Calculated properties

Crystal & Symmetry & System & Theory & Remark & Result & experiment \\
\hline
Hf5Si3 & P63/mcm & Fe substituting for Si, 16.7% Fe & r²SCAN+SOC & - & density of states within about 0.4 eV of the Fermi level 0.602 states/eV per atom; net spin moment of the cell 2.221 μB; largest spin moment on one atom 2.423 μB; largest orbital moment on one atom, in size 0.042 μB & - \\
TiPd & P4/mmm & - & r²SCAN & - & volume 15 Å³/atom & TiPd (Pm-3m): volume 16.08 Å³/atom (diffraction) \\
rhombohedral InKO2 & R-3m & Zn replacing In, 1-in-7 replacement & EV93 & - & net spin moment of the cell 0.999 μB; largest spin moment on one atom 0.114 μB & - \\
trigonal CoIr2Ru3 & P-3m1 & (10-10) slab, 9.2 Å slab & BEEF-vdW & - & net magnetic moment 0.3 μB/atom & - \\
monoclinic TiHf2C2 & C2/m & (001) slab, 11.7 Å slab & PET-OMat-S (machine-learned potential) & - & surface energy 1.8 J/m2 & - \\
Nb3Au & Pm-3n & Bi substituting for Nb, 1 in 24 & HSE06 & - & substitution energy 0.6 eV & - \\
MgMoF6 & C2/m & sheet, 2 layers & r²SCAN+D3(BJ) & - & electron affinity 6.1 eV & - \\
MgHf2Ni4Al & P-3m1 & (10-10) surface, 10.7 Å film & LDA & - & work function 3.7 eV & - \\
tetragonal ZrCaLi2As4 & P4mm & - & optB88-vdW & - & density of states within about 0.4 eV of the Fermi level 0.272 states/eV per atom & - \\
tetragonal AgPdSr2 & P4/mmm & (110) slab, 10.6 Å slab & HSE06 & doubtful: it includes the strain energy of another functional's geometry & surface energy 0.5 J/m2 & - \\
hexagonal MoTi2C2Si & P63mc & Al replacing Ti (3-fold site), 1-in-16 replacement & r²SCAN & - & substitution energy 2.3 eV & - \\
monoclinic Al3Ga2Mg2 & C2/m & (100) slab, 14.2 Å slab & PET-OMat-S (machine-learned potential) & - & surface energy 0.6 J/m2 & - \\
cubic SnCuCoTi & F-43m & As replacing Sn, 1-in-8 replacement & PBEsol & doubtful: the moment doesn't fit the electron count, so bands are partly filled on this k-mesh & net spin moment of the cell 0.780 μB; largest spin moment on one atom 0.134 μB & - \\
orthorhombic SnTi2 & Cmcm & (001) slab, 6.6 Å slab & PBEsol & - & surface energy 1.8 J/m2 & - \\
tetragonal Zn2NbTi & P4/mmm & neutral N interstitial, 32-site supercell & LDA & - & density of states within about 0.4 eV of the Fermi level 0.671 states/eV per atom & - \\
orthorhombic ordered Cs0.5Rb0.5Li2Sb & Pmm2 & neutral Sb monovacancy (site 2 of 2), 32-site supercell & LDA & doubtful & net spin moment of the cell 0.260 μB; largest spin moment on one atom 0.018 μB & - \\
cubic PtSrBa & F-43m & Al replacing Pt, 1-in-8 replacement & MACE-MPA-0 (machine-learned potential) & - & substitution energy 2.0 eV & - \\
triclinic InHS & P-1 & As replacing S, 1-in-8 replacement & HSE06+D3(BJ) & doubtful: it includes the strain energy of another functional's geometry & substitution energy 2.4 eV & - \\
monoclinic Li3SbNi2O6 & C2/m & (010) slab, 8.9 Å slab & PBEsol & - & net magnetic moment 0.3 μB/atom & - \\
NbGe2 & P6422 & neutral Nb-on-Ge antisite, 27-atom cell, Ge-rich & r²SCAN & - & formation energy 2.2 eV & - \\
trigonal ordered Na0.5Li0.5BeP & P-3m1 & Al replacing Be, 1-in-8 replacement & PBEsol & doubtful & net spin moment of the cell 0.250 μB; largest spin moment on one atom 0.022 μB & - \\
rhombohedral BaNa4As2 & R-3m & neutral As monovacancy, 28-atom host supercell, chemical potentials taken from the elemental phases & PBEsol & - & formation energy 2.9 eV & - \\
Y4Ag4TeSe7 & P3m1 & - & MACE-MPA-0 (machine-learned potential) & - & shear modulus (Hill average) 14.09 GPa; Young's modulus (Hill average) 39.10 GPa; highest zone-centre vibration of the computed cell 182.1 cm⁻¹; Poisson's ratio (Hill average) 0.387; longitudinal speed of sound in a polycrystal 3.549 km/s; transverse speed of sound in a polycrystal 1.523 km/s & - \\
rhombohedral BiSnIn2Au2 & R3m & (11-20) slab, 9.3 Å slab & vdW-DF3-opt2 & - & density of states within about 0.2 eV of the Fermi level 0.528 states/eV per atom & - \\
tetragonal AlPt2Mg & P4/mmm & (110) slab, 8.2 Å slab & optB88-vdW & - & density of states within about 0.2 eV of the Fermi level 0.396 states/eV per atom & - \\
IrBaAs2 & - & (001)-oriented film, film thickness ~11 Å, plane indexed on the ordered lattice, Ru replacing the outermost Ir atoms & PBEsol & - & density of states within about 0.2 eV of the Fermi level 0.453 states/eV per atom & - \\
orthorhombic CrCoAs2 & Pmn21 & (100) slab, 5.2 Å slab & HSEsol & - & work function 4.7 eV & - \\
hexagonal InAg2Au3 & P-6m2 & (11-20) slab, 8.9 Å slab & HSE06 & - & density of states within about 0.2 eV of the Fermi level 0.289 states/eV per atom & - \\
rhombohedral ordered In0.25Al0.75P0.5Sb0.5 & R3m & (11-20) slab, 8.4 Å slab & HSE06 & - & mean distance to the nearest neighbour 2.478 Å; distance between the film's outermost nuclei 7.248 Å; shortest distance between two atoms 2.311 Å & - \\
monoclinic Sn3Ge2Si7 & Cm & As replacing Ge (next to 4 Si), 1-in-6 replacement & r²SCAN+SOC & - & density of states within about 0.4 eV of the Fermi level 0.186 states/eV per atom & - \\
monoclinic ordered Ga0.6Al0.4P0.8As0.2 & Cm & - & PBEsol & - & volume 21 Å³/atom & - \\
Ba2NiCu & R3m & (11-20) surface, 6.4 Å film & LDA & doubtful: it includes the strain energy of another functional's geometry & surface energy 0.9 J/m2 & - \\